Simulation summary

CaCu3Ti4O12 (space group Im-3) (-1.5% biaxial strain in the (111) plane) was studied in PBEsol, where its unit-cell parameter a equals 7.330 angstrom, its ρ equals 5.181 g/cm³, its mean nearest-neighbor separation equals 1.965 angstrom, its min. Ca–1NN distance equals 2.552 angstrom, its d_max from Ca to its first coordination shell equals 2.589 angstrom and its strain perpendicular to the (111) plane equals 1.335 %. Experimentally, unstrained CaCu3Ti4O12 (cubic A-site-ordered perovskite, Im-3) has a = 7.382 Å (100 K, neutron powder diffraction). Al₈P₇As (space group #8) was studied in PBEsol, where its unit-cell parameter a equals 13.34 angstrom, its length of lattice vector b equals 3.872 angstrom, its lattice parameter c equals 13.41 angstrom, its ρ equals 2.469 g/cm³, its mean nearest-neighbor separation equals 2.319 angstrom and its conventional-cell β equals 99.64 degrees. Ta2WMo2 (space group I4mm) was studied in PBEsol, where its unit-cell parameter a equals 3.179 angstrom, its lattice parameter c equals 15.97 angstrom, its ρ equals 15.17 g/cm³, its mean nearest-neighbor separation equals 2.731 angstrom, its min. W–1NN distance equals 2.704 angstrom and its d_max from W to its first coordination shell equals 3.248 angstrom. Within PBE, baddeleyite-type TaNO (biaxially strained by -3% in the (001) plane) is found to have a unit-cell parameter a of 4.858 angstrom, a length of lattice vector b of 4.914 angstrom, a lattice parameter c of 5.333 angstrom, a ρ of 11.12 g/cm³, a mean nearest-neighbor separation of 1.994 angstrom and a min. O–1NN distance of 1.975 angstrom. Experimentally, TaNO (baddeleyite (monoclinic), P21/c) has a = 4.967, b = 5.035, c = 5.183 Å (300 K, powder XRD, on the paper's own axes).